| Compound | Space group | Functional | Result | measured |
|---|---|---|---|---|
| BaMo2O4 | Cmcm | r²SCAN+U | largest atomic magnetic moment 1.66 μ_B; Js 0.00 T; energy advantage of parallel spin alignment over the best alternative arrangement -122 meV per magnetic atom | - |
| orthorhombic AgHgSI | Pmma, #51 | r²SCAN+rVV10 | magnetic moment 0.0 μB per atom | - |
| orthorhombic ThSeS | Pnma, #62 | r²SCAN | electronic part of the relative permittivity at the r²SCAN level 9.29 | - |
| rhombohedral Na₂TiMoO₆ | R3, #146 | r²SCAN | density 4.21 g/cc; ΔE vs. competing phases 53 meV per atom; E_coh 5.46 eV atom⁻¹ | - |
| tetragonal AgBiSiTe₄ | I4̄, #82 | r²SCAN+rVV10 | ΔEf 0.0 eV atom⁻¹ | - |
| hexagonal NbFe₆Ge₆ | P6/mmm, #191 | r²SCAN | largest atomic magnetic moment 2.51 μ_B; Js 0.00 T; absolute spin polarisation at the Fermi level 0.0 %; energy advantage of parallel spin alignment over the best alternative arrangement -30 meV per magnetic atom | ordered moment 2.05 μB (for Fe, 2 K, powder neutron diffraction) |
| tetragonal Hf₃Pt₁₅Cu₂ | P4mm, #99 | GGA-PBE | ΔEf -0.7 eV atom⁻¹ | - |
| rhombohedral YH₂Cl | R3̄m, #166 | r²SCAN+D4 | exfoliation energy 10.9 meV Å⁻²; monolayer ionization potential 5.48 eV; areal magnetization of an isolated monolayer 0 μB per nm²; theoretical monolayer Eg,dir − Eg 0.13 eV; theoretical Eg(monolayer) − Eg(bulk) 0.05 eV | - |
| monoclinic MnTcI₂Cl₄ | C2, #5 | r²SCAN+U | density 3.78 g/cc | - |
| inverse trirutile Cr₂WO₆ | P4₂/mnm, #136 | r²SCAN+rVV10 | density 6.90 g/cc; ΔE vs. competing phases -24 meV per atom; E_coh 6.11 eV atom⁻¹ | density 6680 kg/m³ |
| cubic DyRh₄Tl₃ | Im3̄m, #229 | r²SCAN | ΔEf -0.3 eV atom⁻¹ | - |
| hexagonal CsAu₃Te₂ | P6₃/mmc, #194 | r²SCAN | cell volume per atom 40 A^3/atom | - |